Calculated properties

Compound	Symmetry	System	Method	Remark	Result	expt.
tetragonal CaZrP	P4/nmm	-	r2SCAN	-	lattice constant a 4.135 Å; c lattice constant 7.751 Å; D_calc 4.067 g/cm3; ⟨d_NN⟩ 2.900 Å	-
double perovskite strontium aluminum tantalate	-	ε = +2.4% along [001], all other strain components zero	ωB97X	-	calculated minimum direct band gap 10.30 eV; elastic strain energy 5.563 meV/atom; axial stress under uniaxial loading (tensile positive) 6.334 GPa	-
rhombohedral Ba₄MgSe₅	R3̄m	-	HSE12	-	calculated energy band gap 2.93 eV	-
Ag2CdGeTe2Se2	C2	-1.5% biaxial strain in the (100) plane	PBEsol	-	elastic strain energy 1.673 meV/atom; average in-plane stress (tensile positive) -0.635 GPa	-
CrB-type niobium monoboride	Cmcm	-	SevenNet-0 (machine-learned potential)	-	V/N 11.6 Å^3/atom	volume = 11.39 Å³/atom (diffraction)
rhombohedral Ga₅AlP₂As₄	R3	+3.6% uniaxial deformation along [11̄00]	DD-r2SCANH	-	calculated minimum direct band gap 1.416 eV	-
monoclinic CaNa₂SiSTe₃	Cm	-	r2SCAN	-	E_form -1.08 eV atom⁻¹	-
orthorhombic molybdenum phosphide	Cmcm	-	PBEsol	-	V/N 13.7 Å^3/atom	MoP (P-6m2): volume = 14.35 Å³/atom (diffraction)
triclinic InGaAlBAsN₃	P1	-	PBEsol	-	D_calc 5.607 g/cm3; ⟨d_NN⟩ 1.821 Å; lattice constant a 4.685 Å; unit cell dimension b 4.720 Å; c lattice constant 5.530 Å; ⟨d_NN⟩ for As 2.101 Å	-
tetradymite-type Bi₂Te₂Se	-	ε = +3% along [11̄00], all other strain components zero	r2SCAN+D3(BJ)	-	lowest zone-center optical phonon frequency (negative if imaginary) 34.19 cm^-1	-
tetragonal Ag₃CuCl₄	I4̄2m	-	MACE-MPA-0 (machine-learned potential)	-	C44 4.69 GPa; VRH Poisson's ratio 0.449; aggregate compressional wave velocity V_P 3.063 km/s; polycrystalline transverse sound velocity 0.936 km/s; θ_D from elastic constants 107.4 K	-
tetragonal Zr₅Ga	P4/mmm	-	PBEsol	-	bulk modulus B_0 103 GPa	-
rhombohedral MgCdPd₃Si	R3m	-	WC	-	V/N 16.0 Å^3/atom	-
NbS	P-6m2	-1% biaxial strain in the (10-10) plane	SevenNet-0 (machine-learned potential)	-	elastic strain energy 3.272 meV/atom; average in-plane stress (tensile positive) -3.270 GPa	-
monoclinic dinickel boride	C2/m	-	HSE06	-	E_form -0.22 eV atom⁻¹	Ni2B (tetragonal, I4/mcm): formation enthalpy = -63.8 kJ/mol (298 K)
Ca3As2P	P-62m	-	r2SCAN	-	lowest zone-center optical phonon frequency (negative if imaginary) 92.91 cm^-1	-
MgZnSSe	P63mc	-	PBEsol	without LO-TO splitting	highest-frequency Γ mode without LO–TO splitting 357 cm^-1	-
trigonal ordered Ba₀.₅Ca₀.₅CdAg	P3̄m1	-	PET-OMAD-S (machine-learned potential)	-	lowest zone-center optical phonon frequency (negative if imaginary) 55.01 cm^-1	-
WC-type NbN	P-6m2	+3.6% shear strain between [11-20] and [0001]	PBEsol	without LO-TO splitting	highest-frequency Γ mode without LO–TO splitting 580 cm^-1	-
trigonal ordered Hf₀.₅Zr₀.₅Se₁.₅Te₀.₅	P3m1	-	LDA	-	V/N 24.3 Å^3/atom	-
tetragonal CaY₂InO	P4/mmm	-	PBEsol	-	E_form -1.52 eV atom⁻¹	-
cubic Mg₂Sc₆O	Fm3̄m	-	LDA	-	E_form -0.76 eV atom⁻¹	-
rhombohedral Ge₄As₇N	R3	using the Si₄As₇N cell parameters	PBEsol	without LO-TO splitting	highest-frequency Γ mode without LO–TO splitting 478 cm^-1	-
tetragonal Mg₄RhAg	P4/mmm	P = 4.5 GPa	PBEsol	-	electronic density of states near the Fermi level (within about 0.2 eV) 0.280 states/eV per atom	-
AgAlSe2O8	C2/m	-	PBEsol	-	effective mass of electrons 0.46 m₀	-
tetragonal AgMg₂GaS₄	I4̄2m	-	vdW-DF3-opt2	-	E_form -1.08 eV atom⁻¹	-
tetragonal Sn₄CdTe₅	I4/m	-	r2SCAN	without LO-TO splitting	highest-frequency Γ mode without LO–TO splitting 106 cm^-1	-
orthorhombic CsKAuP	Ama2	-	MACE-MPA-0 (machine-learned potential)	doubtful: it relaxed to a cell whose proportions differ from the given one's by over 8%	V/N 34.1 Å^3/atom	-
rhombohedral NaBiSSe	R3m	-	r2SCAN	-	effective mass of electrons 0.23 m₀	-
monoclinic Mg₂Zr₃O₈	C2/m	-	HSE06	-	E_form -3.19 eV atom⁻¹	-
tetragonal Ti₆Si₂C	P4/mmm	-	PBEsol	-	V/N 14.3 Å^3/atom	-
Cd5Hg3S8	P3m1	-2% biaxial strain in the (0001) plane	r2SCAN+D3(BJ)-ATM+SOC	-	elastic strain energy 5.919 meV/atom; average in-plane stress (tensile positive) -1.882 GPa	-